[MACE-MPA-0 (machine-learned potential)] MgFeO2 (Pmmm), +1% biaxial strain in the (001) plane (remark: doubtful): strain energy = 0.887 meV/atom, mean in-plane normal stress in the tension-positive convention = 1.258 GPa
[CHGNet 0.3.0 (machine-learned potential)] A15 Nb3Sb, (001)-plane biaxial strain: -1.2% (remark: without LO-TO splitting): highest Γ-point phonon frequency = 167 cm-1 [experimental value: unstrained Nb3Sb (Pm-3n): highest zone-centre phonon = 264.6 cm⁻¹ (single crystal, 33 K, Raman scattering)]
[GGA-PBE] rutile TaO2 (P4_2/mnm, no. 136): mean atomic volume = 12 Å3/atom [experimental value: TaO2 (I41/a): volume = 11.31 Å³/atom (diffraction)]
[r²SCAN] Cu2Sc3GaO8 (R-3m, no. 166), (11-20)-plane biaxial strain: -3%: magnetic moment per atom = 0.1 Bohr magnetons per atom
[HSE06@PBE] B3 AlAs, (001)-plane biaxial strain: +0.5%: calculated band gap Eg = 2.1 eV [experimental value: unstrained AlAs (F-43m): band gap = 2.23 eV]
[r2SCAN+rVV10] ordered TaW0.5Mo0.5S4 (Pmm2, no. 25), (010)-plane biaxial strain: -3%: DOS near EF (about ±0.4 eV) = 0.403 states/eV per atom
[GGA-PBEsol] BaAg2In (R-3m): ρ = 6.960 g/cm³, mean NN distance = 2.935 angstrom, unit-cell edge length a = 4.788 angstrom, c = 16.87 angstrom, average of the 6 shortest interatomic distances from the In site = 2.809 angstrom
[DFT-LDA] Pd3NiSi8 (Cmmm, no. 65): DOS near EF (about ±0.4 eV) = 0.318 states/eV per atom